formula	space group	system	functional	remark	result	expt.
YIn3N4 (yttrium indium nitride)	Cm	-	r²SCAN	-	heat of formation -0.48 eV atom⁻¹	-
ScZr2N (scandium zirconium nitride)	Cmmm	-	r²SCAN	-	bulk elastic modulus 109 GPa	-
Mg2CdTeSe2	Cmc21	-	r²SCAN	-	bulk elastic modulus 46 GPa	-
Ni5Ge (nickel germanide)	Cmme	-	r²SCAN	-	bulk elastic modulus 211 GPa	-
Ba8HfTi7O24 (barium hafnium titanium oxide)	I4mm	-	r²SCAN	-	V/N 13.1 Å^3/atom	-
BaSb2Se4	P21/c	-	r²SCAN	-	V/N 30.6 Å^3/atom	volume = 29.31 Å³/atom (diffraction)
MgZrO3 (magnesium zirconium oxide)	R-3	-	HSE	-	calculated band gap 6.23 eV	-
MnCo7	Fm-3m	-	PBEsol+DMFT at 600 K with a fixed double counting	-	magnetic-ion character at the poorer band edge in DMFT, set to 0 if gapless or if a wide band determines the gap 0.00 %	-
TiMoN2 (titanium molybdenum nitride)	Pmmn	-	r²SCAN	-	shear modulus G 216 GPa; elastic modulus (E) 532 GPa	-
Pb8Ti8O23	Pm	(10-2) surface	r²SCAN+U	may be polar	surface energy γ 0.90 J/m²	-
PaCl5 (protactinium chloride)	C2/c	(021)-oriented surface	r²SCAN+rVV10	-	surface energy γ 0.14 J/m²	-
Zn4SeS3	R3m	-	r²SCAN	-	theoretical density 4.46 g/cm^3; energy relative to competing phases 10 meV atom⁻¹; cohesive energy 3.10 eV atom⁻¹	-
Tl2Ge2Se5	C2/c	-	r²SCAN+rVV10	-	bulk elastic modulus 21 GPa	-
Pd3S8 (palladium sulfide)	P-1	(100)-oriented surface	r²SCAN	-	surface energy γ 0.15 J/m²	-
Sr3Si2As4	C2/c	-	HSE	-	calculated smallest direct gap 1.54 eV	-
ZnGaAsS	Pmn21	-	r²SCAN+rVV10	-	heat of formation -0.67 eV atom⁻¹	-